First-principles data

Q: What does PBEsol give for ordered Si0.375Ge0.625 (#160) (+1.5% biaxial strain in the (0001) plane)?
A: The calculated band gap is 0.2 eV.

Q: What does HSE06+D3(BJ) give for AsP3 (#160) (-2.25% biaxial strain in the (0001) plane, other dimensions held)?
A: The density of states within about 0.2 eV of the Fermi level is 0.150 states/eV per atom and the mean Fermi velocity is 7.216 10⁵ m/s.

Q: What does HSEsol give for HfSe4Sr2 (#139) (on the lattice of Ba2HfSe4)?
A: The calculated band gap is 1.0 eV.

Q: What does r2SCAN give for HgPb4SeTe4 (#139)?
A: The volume is 33 Å³ per atom.

Task: estimate the PBEsol result for CaO3Zn2 (#71).
Answer: calculated smallest direct gap 1.912 eV

Q: What does MACE-MPA-0 (machine-learned potential) give for AgCu3Sr4 (#25)?
A: The volume is 30 Å³ per atom.

Q: What does r²SCAN+D3(BJ) give for C18H14O2S2 (P-1) (at 4 GPa)?
A: The volume is 9 Å³ per atom.
In the lab, C18H14O2S2 (P-1) at ambient pressure shows a volume of 10.94 Å³/atom (293 K, diffraction).

Task: estimate the r2SCAN result for Cd6SnS3Se4 (Cm).
Answer: density of states within about 0.4 eV of the Fermi level 0.052 states/eV per atom

Q: What does PET-MAD-S 1.6 (machine-learned potential) give for O6RaSb2 (#162)?
A: The volume is 16 Å³ per atom.

Task: estimate the PBEsol result for Al3Cu4Ni2Pt (#156) (at 8 GPa).
Answer: density of states within about 0.2 eV of the Fermi level 0.386 states/eV per atom

Task: estimate the HISS result for Sn3HfSSe7 (Cm) (+1% uniaxial strain along [010]).
Answer: calculated smallest direct gap 1.196 eV

Task: estimate the PET-OMAD-S (machine-learned potential) result for Nb8Al (I4/mmm).
Answer: volume 17 Å³ per atom

Q: What does r2SCAN give for In2GaAlSb4 (Amm2) (+0.5% biaxial strain in the (001) plane) (remark: without LO-TO splitting)?
A: The top optical phonon is 303 cm⁻¹.

Task: estimate the MACE-MPA-0 (machine-learned potential) result for B3 titanium mononitride.
Answer: energy relative to the WC type structure 36.95 meV/atom

Task: estimate the r²SCANh result for ordered In0.5Al0.5P0.25As0.75 (#156).
Answer: calculated smallest direct gap 1.471 eV

Q: What does r2SCAN give for Al3Cu4 (#12)?
A: The density of states within about 0.2 eV of the Fermi level is 0.246 states/eV per atom and the energy relative to the Immm structure is 17.70 meV/atom.

Q: What does HSE06 give for wolframite-type gallium orthotantalate (+2% biaxial strain in the (001) plane)?
A: The volume is 11 Å³ per atom.

Q: What does r2SCAN give for ordered Hf0.5Zr0.5IrCoTl (#115)?
A: The net moment is 0.3 μB per atom.

Q: What does r²SCAN+SOC give for Ge3S3Sc2Te3 (#160) (remark: doubtful: it includes the strain energy of another functional's geometry)?
A: The energy of formation is -0.8 eV per atom.

Q: What does LDA give for C2H12N12O4 (C2/c) (at 2 GPa)?
A: The mean electron mass is 7.85 electron masses.

Q: What does PBEsol give for Se4SiZn2 (#227)?
A: The bulk modulus is 75 GPa.

Task: estimate the PBEsol result for Mn5YZr4 (#123).
Answer: density 7.390 g/cm³, mean distance to the nearest neighbour 2.736 Å, lattice constant a 3.191 Å, lattice constant c 16.08 Å and mean distance from the Zr site to its first shell of neighbours 2.848 Å

Task: estimate the OFR2 result for Ge3Si10Sn (#160).
Answer: density of states within about 0.4 eV of the Fermi level 0.086 states/eV per atom

Q: What does PBEsol give for cubic perovskite barium bismuth oxide (at 6 GPa) (remark: doubtful: the cells may differ in a second way, such as a distortion that only some of them made, so their differences needn't come from the stated change)?
A: The density of states within about 0.4 eV of the Fermi level is 0.141 states/eV per atom.